SrCaAu$_2$Zn$_2$ (P$\bar{3}$m1, trigonal) by BEEF-vdW -> volume 24.8 Å³/atom
ferroelectric LiNbO3 (R3c) by PET-OMAD-S (machine-learned potential) -> bulk modulus 110 GPa; vs observed: bulk modulus 115.4 GPa (single crystal, 298 K, constant E, Reuss value from measured single-crystal elastic constants)
Sc$_2$Zr$_2$CoNiZn$_2$ (I4mm, tetragonal) by hybrid DFT (HSE06) -> calculated band gap 0.00 eV
Sc$_2$Cu$_2$GeSn (P3m1, trigonal) by DFT-PBEsol (remark: doubtful) -> phonon-limited resistivity at 300 K 21.7 μΩ cm
BaLaTe2 (R-3m), +1% biaxial strain in the (0001) plane by SevenNet-0 (machine-learned potential) -> volume 39.5 Å³/atom
MgHg4Se4Te (I-4m2) by DFT (r2SCAN) -> formation energy -0.47 eV/atom
Sr$_2$Lu$_2$Cu$_2$Se$_3$S$_3$ (Cm, monoclinic), uniaxial strain ∥ [010]: +3% by DFT-PBEsol (remark: without LO-TO splitting) -> highest zone-center phonon frequency 288 cm-1
CuSn$_4$ (Ccce, orthorhombic), uniaxial strain ∥ [010]: -1% by HISS -> density of states within about 0.2 eV of the Fermi level 0.358 states/eV per atom, uniaxial stress, positive in tension -0.930 GPa
Ga$_8$Sb$_7$P (F$\bar{4}$3m, cubic) by r2SCAN+D3(BJ)-ATM -> volume 27.3 Å³/atom
HfZrAl (Pm) by DFT (r2SCAN) -> density of states within about 0.4 eV of the Fermi level 0.674 states/eV per atom, highest zone-centre vibration of the computed cell 333.8 cm⁻¹, energy of mixing from Zr2Al and Hf2Al in the P-62m structure 14.13 meV/atom
Ga$_2$Te$_5$ (I4/m, tetragonal), +2.4% shear deformation between [001] and [110] by DD-PBE0+SOC -> calculated band gap 1.32 eV; vs observed: Ga2Te5 (I4/m): smallest direct gap 1.36 eV (film, optical absorption corrected for scattering)
HfIr$_2$Ga (I4/mmm, tetragonal) by PET-OMat-S (machine-learned potential) (remark: without LO-TO splitting) -> highest zone-center phonon frequency 190 cm-1
Rb2NaRhI2Br4 (C2/m) by DFT-PBEsol -> elastic Debye temperature 108.9 K
Al$_2$CS (P$\bar{4}$m2, tetragonal) by QSGW -> calculated band gap 1.77 eV
MgTiGa$_2$ (P4/mmm, tetragonal), uniaxial [001] strain of +1.6%, laterally clamped by PET-OMAD-S (machine-learned potential) -> lowest optical phonon at the zone centre (negative if imaginary) 141.4 cm⁻¹
KLi$_2$P (R$\bar{3}$m, rhombohedral) by PET-OMat-S (machine-learned potential) -> shear modulus (Hill average) 14.29 GPa, Young's modulus (Hill average) 35.13 GPa, elastic constant C11 77.60 GPa, elastic constant C12 12.74 GPa, elastic constant C13 0.32 GPa, elastic constant C33 33.18 GPa
Ba4ZnCd (Cmmm) by rev-vdW-DF2 -> elastic Debye temperature 141.7 K
rhombohedral Al$_4$C$_3$, uniaxial strain ∥ [1$\bar{1}$00]: -1% by PET-OMat-S (machine-learned potential) -> volume 11.6 Å³/atom; vs observed: unstrained Al4C3 (R-3m): volume 11.42 Å³/atom (diffraction)
SiP (R$\bar{3}$m, rhombohedral), biaxial ε$_∥$ = +2%, (0001) plane by TM -> calculated band gap 0.30 eV; vs observed: unstrained SiP (Cmc21): band gap 1.71 eV
Ta$_2$GeSi$_3$ (Amm2, orthorhombic) by DFT (r2SCAN) -> formation energy -0.30 eV/atom
Ti$_8$Mo$_2$NiPt (I4/mmm, tetragonal), biaxial ε$_∥$ = -1.5%, (100) plane by EAM (force field) -> energy relative to the unstrained cell 5.820 meV/atom, mean in-plane stress, positive in tension -3.905 GPa
4H-SnS$_2$, pressurized to 4 GPa by r2SCAN+D3(BJ) -> lowest optical phonon at the zone centre (negative if imaginary) 42.37 cm⁻¹, mean lattice thermal conductivity at 300 K 13.42 W/(m K), lattice thermal conductivity across the c axis at 300 K 17.47 W/(m K), lattice thermal conductivity along the c axis at 300 K 5.328 W/(m K), mean lattice thermal conductivity at 300 K with a single isotope of each element 13.93 W/(m K); vs observed: SnS2 (P-3m1): thermal conductivity 3.45 W/(m K) (nanostructure, 16 nm, in the basal plane, 295 K, microfabricated thermoelectric measurement platform)
AgBS$_2$ (C2/c, monoclinic), biaxial ε$_∥$ = -1%, (001) plane by HSE06+D3 -> calculated smallest direct gap 3.048 eV, energy relative to the unstrained cell 1.219 meV/atom, mean in-plane stress, positive in tension -0.913 GPa
In2B3As2Sb3 (R3m) by DFT-PBEsol -> density of states within about 0.2 eV of the Fermi level 0.197 states/eV per atom